{"compound": "CrSb2", "space_group": "Pnnm", "method": "r²SCAN", "remark": "not the ground state", "magnetization M [Bohr magnetons per atom]": 1.0, "experimental value": "CrSb2 (I4/mcm): saturation moment per atom 0.4 μB (saturation moment)"}
{"compound": "(110) MnFe2Si surface", "space_group": "Fm-3m", "system": "thickness t = 7.8 Å", "method": "PBEsol", "remark": "doubtful", "magnetization M [Bohr magnetons per atom]": 0.4}
{"compound": "1T-chromium ditelluride", "system": "2D form, N = 5 layers", "method": "vdW-DF-C09", "magnetization M [Bohr magnetons per atom]": 0.8}
{"compound": "strontium nickel tungstate (Sr2NiWO6)", "space_group": "I4/m", "method": "HSE06", "remark": "not the ground state", "magnetization M [Bohr magnetons per atom]": 0.2}
{"compound": "manganese arsenide (MnAs)", "space_group": "Pnma", "system": "(100)-oriented surface, thickness t = 5.4 Å", "method": "PBE", "magnetization M [Bohr magnetons per atom]": 1.5}
{"compound": "(110) Fe2CoNi surface", "space_group": "Pmmm", "system": "thickness t = 6.2 Å", "method": "PBEsol", "magnetization M [Bohr magnetons per atom]": 2.0}
{"compound": "Ga3FeO6", "space_group": "R3", "method": "SCAN", "magnetization M [Bohr magnetons per atom]": 0.5}
{"compound": "(110) CoFe surface", "space_group": "Pm-3m", "system": "thickness t = 11.9 Å", "method": "LDA", "magnetization M [Bohr magnetons per atom]": 2.2}
{"compound": "HfCoNiSi2", "space_group": "I-4m2", "system": "(100) surface, 5.6 Å film", "method": "vdW-DF-cx", "magnetization M [Bohr magnetons per atom]": 0.0}
{"compound": "(110) CoCuAl2 surface", "space_group": "P4/mmm", "system": "thickness t = 10.2 Å", "method": "PBE", "magnetization M [Bohr magnetons per atom]": 0.1}
{"compound": "Fe4Ni", "space_group": "Fmmm", "method": "r²SCAN", "magnetization M [Bohr magnetons per atom]": 2.3, "experimental value": "Fe0.8Ni0.2 (alloy): saturation moment per atom 2.22 μB"}
{"compound": "CoNi", "space_group": "P4/mmm", "system": "(110) surface, 3.5 Å film", "method": "PBEsol", "magnetization M [Bohr magnetons per atom]": 1.3}
{"compound": "Ru2FeSn", "space_group": "Fm-3m", "system": "(110) surface, 6.5 Å film", "method": "PBEsol", "magnetization M [Bohr magnetons per atom]": 0.9}
{"compound": "Co2RhIr", "space_group": "Pmm2", "method": "r²SCAN", "magnetization M [Bohr magnetons per atom]": 1.5}
{"compound": "L12 PdNi3", "space_group": "Pm-3m", "system": "(111) surface, 6.3 Å film", "method": "AM05", "magnetization M [Bohr magnetons per atom]": 0.6}
{"compound": "MgZnV2F10", "space_group": "C2", "method": "SCAN", "magnetization M [Bohr magnetons per atom]": 0.3}
{"compound": "stranskiite (CuZn2As2O8)", "system": "(001)-oriented surface, thickness t = 12.6 Å", "method": "r2SCAN+D3(BJ)", "magnetization M [Bohr magnetons per atom]": 0.1}
{"compound": "L12 MnNi3", "space_group": "Pm-3m", "method": "PBE", "magnetization M [Bohr magnetons per atom]": 1.2, "experimental value": "saturation moment per atom 1.1 μB (Cu3Au(L1_2) type, ordered, extrapolated to 0 K, highest reported value)"}
{"compound": "TiAlGa2O6", "space_group": "R3", "method": "optB88-vdW", "magnetization M [Bohr magnetons per atom]": 0.1}
{"compound": "Fe7Co5NiPt", "space_group": "Amm2", "method": "PBE", "magnetization M [Bohr magnetons per atom]": 2.1}
{"compound": "CrCoS2Br2", "system": "2D form", "method": "HSE03", "magnetization M [Bohr magnetons per atom]": 0.5}
{"compound": "IrCo2Ni", "space_group": "Pmmm", "system": "(110) surface, 6.3 Å film", "method": "r²SCAN", "remark": "not the ground state", "magnetization M [Bohr magnetons per atom]": 1.4}
{"compound": "MoCoSi", "space_group": "F-43m", "method": "PBEsol", "magnetization M [Bohr magnetons per atom]": 0.3}
{"compound": "(100) FeCoTe2 surface", "space_group": "Imm2", "system": "thickness t = 3.9 Å", "method": "PBEsol", "remark": "doubtful", "magnetization M [Bohr magnetons per atom]": 0.4}
{"compound": "manganese antimonide (MnSb)", "system": "slab cut parallel to the (10-10) plane, thickness of about 10 Å, with substitution of the outermost Sb by P", "method": "PBEsol", "magnetization M [Bohr magnetons per atom]": 1.5}
{"compound": "CrPt3Se8", "space_group": "P2/m", "method": "rev-vdW-DF2", "magnetization M [Bohr magnetons per atom]": 0.2}
{"compound": "MoOS", "space_group": "F-43m", "method": "RPBE", "remark": "doubtful: the cells may differ in a second way, such as a distortion that only some of them made, so their differences needn't come from the stated change", "magnetization M [Bohr magnetons per atom]": 0.7}
{"compound": "VO2", "system": "(100) film, about 9 Å thick, with S for the outermost O", "method": "r²SCAN", "magnetization M [Bohr magnetons per atom]": 0.3}
{"compound": "PbO-type iron telluride", "system": "2D form, layer number N = 1", "method": "LDA", "magnetization M [Bohr magnetons per atom]": 1.0}
{"compound": "CoSi2", "system": "(110) film, about 9 Å thick, with Ti for the outermost Si", "method": "r²SCAN", "magnetization M [Bohr magnetons per atom]": 0.0}
{"compound": "L12 PtFe3", "space_group": "Pm-3m", "method": "PBEsol", "magnetization M [Bohr magnetons per atom]": 2.2, "experimental value": "saturation moment per atom 2.2 μB (Cu3Au (L1_2) type, ordered, extrapolated to 0 K, magnetization)"}
{"compound": "silver (Ag)", "system": "slab cut parallel to the (0001) plane, thickness of about 14 Å, with substitution of the outermost Ag by Ni", "method": "PW91", "remark": "doubtful", "magnetization M [Bohr magnetons per atom]": 0.2}